Calculated properties

FePd3Co3Al (P-4m2)
functional: PET-OMat-S (machine-learned potential)
stiffness matrix element C44: 85.38 GPa

wurtzite InSb
functional: LDA
stiffness matrix element C44: 17.84 GPa
ν (Hill average): 0.296
empirically estimated Vickers hardness: 3.292 GPa
aggregate compressional wave velocity VP: 3.598 km s⁻¹
transverse sound velocity vt of the polycrystalline aggregate: 1.935 km s⁻¹
Debye temperature (elastic): 199.1 K
measured: InSb (F-43m): Poisson's ratio = 0.298 (isotropic average of measured elastic constants), Knoop hardness = 220 kgf/mm² (25 g load, orientation-dependent), longitudinal speed of sound = 3.59 km/s (293 K), transverse speed of sound = 1.91 km/s (293 K), Debye temperature = 202 K

K4PI (R-3m)
functional: PBEsol
remark: doubtful: differences from other cells or methods may come from unequal k-meshes, smearings or other settings
stiffness matrix element C44: 5.55 GPa

TaSi3C4 (P3m1)
functional: PET-OMat-S (machine-learned potential)
stiffness matrix element C44: 75.23 GPa
ν (Hill average): 0.258
aggregate compressional wave velocity VP: 7.852 km s⁻¹
transverse sound velocity vt of the polycrystalline aggregate: 4.481 km s⁻¹
Debye temperature (elastic): 657.9 K

PbSiGe2 (P-4m2)
functional: PET-OMAD-S (machine-learned potential)
stiffness matrix element C44: 31.87 GPa

Li2ZrMoO6 (R3)
functional: MACE-MPA-0 (machine-learned potential)
stiffness matrix element C44: 55.37 GPa
ν (Hill average): 0.258
aggregate compressional wave velocity VP: 6.312 km s⁻¹
transverse sound velocity vt of the polycrystalline aggregate: 3.606 km s⁻¹
Debye temperature (elastic): 532.3 K

Au (Fm-3m)
functional: revTPSS
stiffness matrix element C44: 45.30 GPa
measured: C44 = 42 GPa (cubic, single crystal, 296.5 K)

V2PdNiSi2 (R3m)
functional: PET-OMat-S (machine-learned potential)
stiffness matrix element C44: 9.10 GPa
ν (Hill average): 0.436
aggregate compressional wave velocity VP: 5.288 km s⁻¹
transverse sound velocity vt of the polycrystalline aggregate: 1.778 km s⁻¹
Debye temperature (elastic): 243.8 K